Simulation summary

Within DFT (PBE), RuSnSr2O6 (P4/mmm) is found to have a net magnetic moment μ of 0.20 μB/atom.
CoRuCr6N2 (P4/mmm) was studied in RPBE, where its net magnetic moment μ equals 0.16 μB/atom.
Within DFT (r2SCAN), NiNa2RbF5 (P4/mbm) is found to have a net magnetic moment μ of 0.22 μB/atom.
Within DFT (PBE), FeNi3 (Fm-3m) is found to have a net magnetic moment μ of 1.11 μB/atom. Experiment gives FeNi3 (Cu3Au type, Pm-3m) a saturation moment per atom of 1.2 μB (ordered, approximate).
Li3AgMn2O6 (C2/m) was studied in DFT (r2SCAN), where its net magnetic moment μ equals 0.00 μB/atom.
stannite-type copper cobalt tin selenide was studied in DFT (r2SCAN), where its net magnetic moment μ equals 0.35 μB/atom.
Within DFT (r2SCAN), NiPtFeMn (Pmmm) (+2.4% strain along the [100] axis, no transverse cell relaxation) is found to have a net magnetic moment μ of 2.03 μB/atom.
MnZnTe2 (Cm) was studied in DFT (PBEsol), where its net magnetic moment μ equals 0.00 μB/atom.
Ba2Mn2Sb3Bi (I4mm) ((001)-plane biaxial strain: -1.5%) was studied in DFT (PBE), where its net magnetic moment μ equals 0.00 μB/atom.
CoCuLi4O4 (P2/m) was studied in RPBE, where its net magnetic moment μ equals 0.03 μB/atom.
CuAgNaF4 (Pc) was studied in DFT-LDA, where its net magnetic moment μ equals 0.14 μB/atom.
Within LAK, MnSeTe (P2_1/c) (+2.4% [001] uniaxial strain) is found to have a net magnetic moment μ of 0.26 μB/atom.
NiAu2Fe (P4/mmm) was studied in DFT (r2SCAN) (remark: not the ground state), where its net magnetic moment μ equals 0.98 μB/atom.
Within HSEsol, Mn2SeTe (P-6m2) is found to have a net magnetic moment μ of 0.00 μB/atom.
Ni3Co2Fe5 (P2/m) (+2% [010] uniaxial strain) was studied in SCAN, where its net magnetic moment μ equals 1.93 μB/atom.
PdCo3 (Imm2) (-3% [100] uniaxial strain) was studied in DFT (r2SCAN), where its net magnetic moment μ equals 1.46 μB/atom.
RuCr3As4 (P2/m) was studied in DFT (PBEsol), where its net magnetic moment μ equals 0.93 μB/atom.
Within DFT (PBEsol), MnCrO4 (Cmmm) is found to have a net magnetic moment μ of 0.15 μB/atom. Measurements on Mn0.5Cr0.5O2 (alloy, orthorhombically distorted rutile, CaCl2 type, Pnnm) find a saturation moment per atom of 0.107 μB.
Ti2Cl3I3 (Pm) (+2.25% [010] uniaxial strain) was studied in vdW-DF-cx, where its net magnetic moment μ equals 0.00 μB/atom.
Within DFT (r2SCAN), Ni2AgLiO4 (P6_3/mmc) is found to have a net magnetic moment μ of 0.25 μB/atom.
Within DFT (PBE), L12 PtNi3 (Pm-3m) (under biaxial strain of +2.25% in the (001) plane, other dimensions fixed) is found to have a net magnetic moment μ of 0.63 μB/atom. In experiments on unstrained PtNi3 (Cu3Au type (L1_2), ordered, Pm-3m), the saturation moment per atom is 0.38 μB (annealed, ordered; extrapolated to 0 K).
YCo6Ge6 (Cmcm) was studied in DFT (PBE), where its net magnetic moment μ equals 0.00 μB/atom.
LaFe4Ni5In2 (P4/mbm) was studied in DFT (PBE), where its net magnetic moment μ equals 0.99 μB/atom.
Mn2SeSO8 (Amm2) ((001)-plane biaxial strain: +2%) was studied in DFT (PBE), where its net magnetic moment μ equals 0.83 μB/atom.
vanadium(III) oxyfluoride (P2_1/c) was studied in DFT (PBE), where its net magnetic moment μ equals 0.67 μB/atom.
ReMo2NbS8 (P3m1) was studied in PBE+D3(BJ), where its net magnetic moment μ equals 0.03 μB/atom.
Within DFT (r2SCAN), TiHfN2 (P-6m2) is found to have a net magnetic moment μ of 0.18 μB/atom.
Within WC, B2 FeCo is found to have a net magnetic moment μ of 2.26 μB/atom. In experiments on it, the net moment is 2.42 μB/atom (at room temperature, by vibrating sample magnetometry, on an annealed powder).
CuCoTa (Cmcm) (shear strain of +1.5% between the [001] and [010] directions) was studied in DFT (PBEsol), where its net magnetic moment μ equals 0.18 μB/atom.
Within DFT (r2SCAN), CdMn5O8 (F222) is found to have a net magnetic moment μ of 0.36 μB/atom.
ferrous fluoride (P4_2/mnm) (+2% strain along the [110] axis, no transverse cell relaxation) was studied in DFT (PBEsol) (remark: not the ground state), where its net magnetic moment μ equals 1.33 μB/atom. Experimentally, FeF2 (amorphous) has a saturation moment per atom of 1.3 μB (film, approximate; saturated at high field, below 21 K, magnetization).
CoCa2Si2O7 (P-42_1m) (FM state) was studied in r²SCAN0, where its net magnetic moment μ equals 0.25 μB/atom.